Calculated properties

ordered Ga0.5In0.5Sb [#156] was studied in PET-MAD-S 1.6 (machine-learned potential), where its bulk modulus equals 44 GPa.
As measured, unstrained Zn2As2O7 (C2/c) has a volume of 12.13 Å³/atom (240 K, diffraction). Zn2As2O7 [C2/m] (+1% biaxial strain in the (010) plane) was studied in DFT-PBEsol, where its volume equals 12 Å³ per atom.
Within SCAN, Ba2CaSn3O9 [#164] is found to have a theoretical smallest direct gap of 1.975 eV.
PbHgS2 [#160] was studied in HSE06@PBE, where its theoretical band gap equals 1.5 eV.
Within DFT (r2SCAN), Sr4Mn3F14 [#189] is found to have a net moment of 0.2 μB per atom.
LiZn2 [P63/mmc] (on the lattice of MgZn2) was studied in DFT-PBE (remark: doubtful), where its density of states within about 0.4 eV of the Fermi level equals 0.293 states/eV per atom.
VCd2Ge [P4/mmm] was studied in DFT-PBEsol, where its energy of formation equals 0.2 eV per atom.
L12 AgAu3 [#221] was studied in DFT-PBEsol (remark: doubtful), where its density of states within about 0.2 eV of the Fermi level equals 0.263 states/eV per atom.
Within DFT-PBEsol, SrLaFe2O6 [#123] (non-spin-polarized) (remark: doubtful) is found to have a lattice constant c of 7.496 Å.
Zr2Si3C3Sn2 [#160] was studied in rev-vdW-DF2, where its density of states within about 0.2 eV of the Fermi level equals 0.416 states/eV per atom.
As measured, SnO2 (P42/mnm) has a band gap of 3.6 eV (n-type). Within hybrid DFT (HSE06), rutile SnO2 [#136] (-0.75% [100] uniaxial strain) is found to have a theoretical smallest direct gap of 2.849 eV.
Within MACE-MPA-0 (machine-learned potential), Pb2TiRuO6 [#25] (biaxial ε_∥ = +0.8%, (001) plane) is found to have an energy relative to the unstrained cell of 0.936 meV/atom and a mean in-plane stress, positive in tension of 1.444 GPa.
As measured, CuPt7 (Fm-3m) has a volume of 14.77 Å³/atom (diffraction). CuPt7 [Fm-3m] was studied in DFT-PBEsol, where its volume equals 15 Å³ per atom.
Within DFT-PBEsol, SnHf3Ge4 [#215] is found to have an energy of formation of 0.4 eV per atom.
Ga5AlAs5Sb [#156] was studied in DFT-PBEsol, where its energy of formation equals -0.3 eV per atom.
TiCoNiSi6 [#156] was studied in AM05, where its volume equals 14 Å³ per atom.
Gd2SeP [#166] was studied in SevenNet-l3i5 (machine-learned potential), where its volume equals 24 Å³ per atom.
Within DFT-PBE, ordered MgTe0.5Se0.5 [#187] is found to have a lowest optical phonon at the zone centre (negative if imaginary) of 101.5 cm⁻¹.
Within PET-MAD-S 1.6 (machine-learned potential), CsLiTeO4 [#82] is found to have a bulk modulus of 28 GPa.
Within PBE+D3(BJ), α-SnO (biaxial ε_∥ = +0.8%, (001) plane) is found to have a strain normal to the (001) plane of -0.541 %.
Within WC, CoCu [#187] is found to have a net moment of 0.8 μB per atom.
Ba3In2O6 [#139] (-2.4% [001] uniaxial strain) was studied in DFT-PBE, where its theoretical smallest direct gap equals 1.274 eV.
Within DFT-PBE, YRu2P2 [#139] (+2% strain along [001], no Poisson relaxation) is found to have a density of states within about 0.2 eV of the Fermi level of 0.382 states/eV per atom, an energy relative to the unstrained cell of 4.050 meV/atom and a uniaxial stress, positive in tension of 3.963 GPa.
Ti3AlC [Pm-3m] was studied in DFT-PBE, where its density of states within about 0.2 eV of the Fermi level equals 0.582 states/eV per atom.
Experiment gives unstrained SrZrO3 (tetragonal perovskite, I4/mcm) a density of 5.3 g/cm³ (1173 K, theoretical density). Experiment gives unstrained SrZrO3 (tetragonal, I4/mcm) a = 5.85, c = 8.295 Å (high-temperature form, above 900 C). tetragonal perovskite SrZrO3 (biaxial ε_∥ = +2.4%, (001) plane) was studied in DFT-PBEsol, where its lattice constant a equals 5.882 Å, its lattice constant c equals 8.237 Å, its density equals 5.287 g/cm³, its mean distance to the nearest neighbour equals 2.200 Å, its shortest distance from Sr to its first shell of neighbours equals 2.634 Å and its longest distance from Sr to its first shell of neighbours equals 2.941 Å.
Within DFT-PBEsol, LiAg3 [#194] (biaxial ε_∥ = +3%, (0001) plane) is found to have a volume of 17 Å³ per atom.
In experiments on TiOBr2 (phase not stated), the density is 3.42 g/cm³ (293 K). Within DFT (LDA), TiOBr2 [P4/mmm] is found to have a density of 3.994 g/cm³, a mean distance to the nearest neighbour of 2.174 Å, a lattice constant a of 5.051 Å, a lattice constant c of 3.644 Å and a mean distance from the Br site to its 2 nearest neighbours of 2.526 Å.
Within DFT-PBE, Co2P [Fm-3m] (on the lattice of Rh2P) (remark: without LO-TO splitting) is found to have a top optical phonon of 244 cm⁻¹.
Within DFT-PBE, PdNiSi [P-62m] (-1% biaxial strain in the (11-20) plane) is found to have a strain normal to the (11-20) plane of 1.140 %.
Li3CuB4C4 [P2/m] (-1.5% uniaxial strain along [001]) was studied in PET-OMat-S (machine-learned potential), where its volume equals 8 Å³ per atom.
Experimentally, unstrained Ba2YTaO6 (Fm-3m) has a band gap of 4.6 eV (powder, diffuse reflectance). Ba2YTaO6 [P4/mmm] (+2% uniaxial strain along [110], other dimensions held) was studied in HSE06@PBE, where its theoretical smallest direct gap equals 4.338 eV.
Ce3TaO6Cl3 [#176] (biaxial ε_∥ = +2.4%, (0001) plane) was studied in DFT-PBEsol, where its strain normal to the (0001) plane equals -0.981 %.